DFT results

tetragonal GaIr2LaGe [P4/nmm], (100) face, 12.6 Å thick / MS-PBEl / computed band-gap energy 0.00 eV
tetragonal Zn4Rh8CdMgGe2 [I4/mmm] / HSE12s / computed band-gap energy 0.00 eV
delta-Cr, (001) face, 10.7 Å thick / PBEsol / computed band-gap energy 0.00 eV; vs experiment: bulk Cr (phase not stated): band gap 0 eV (metallic, no gap)
Ca3Pd2Au [P4/mmm], (110) surface, 9.9 Å film / HSE06 / computed band-gap energy 0.00 eV
trigonal Cd2MgS2Te [P3m1], (11-20) face, 10.6 Å thick / LDA / computed band-gap energy 1.17 eV
monoclinic VTiO4 [P2_1/m], (010) face, 5.5 Å thick / HSE06 / computed band-gap energy 2.07 eV
tetragonal Co5Zr4Sc [P4/mmm] / HSE06 / computed band-gap energy 0.00 eV
CrB-type SrGe [Cmcm] / PBEsol / computed band-gap energy 0.00 eV
InAlBP3 [P3m1], (11-20) surface, 5.6 Å film / GW (G0W0@r2SCAN) / computed band-gap energy 1.67 eV
monoclinic PtIrGe2 [P2_1/m] / v2-sregTM / computed band-gap energy 0.00 eV
monoclinic Sn2Pd5Ag3Au2 [Cm] / HSE06 / computed band-gap energy 0.00 eV
orthorhombic VCsO3 [Pbcm], (010) face, 6.1 Å thick / HSE06 / computed band-gap energy 4.66 eV; vs experiment: bulk VCsO3 (Pbcm): band gap 3.1 eV (powder, 295 K, diffuse reflectance)
triclinic Ta2CuO6 [P-1] / HSE06 (remark: doubtful: the cells may differ in a second way, such as a distortion that only some of them made, so their differences needn't come from the stated change) / computed band-gap energy 3.45 eV; vs experiment: Ta2CuO6 (phase not stated): band gap 2.4 eV
tetragonal Rh4Mo [I4/m], (110) face, 4.3 Å thick / HSE06 / computed band-gap energy 0.00 eV
hexagonal Hf4GeC2P [P-6m2] / HSE06 / computed band-gap energy 0.00 eV
tetragonal InZr2Mg [I4/mmm], (100) face, 4.4 Å thick / HSE06 / computed band-gap energy 0.00 eV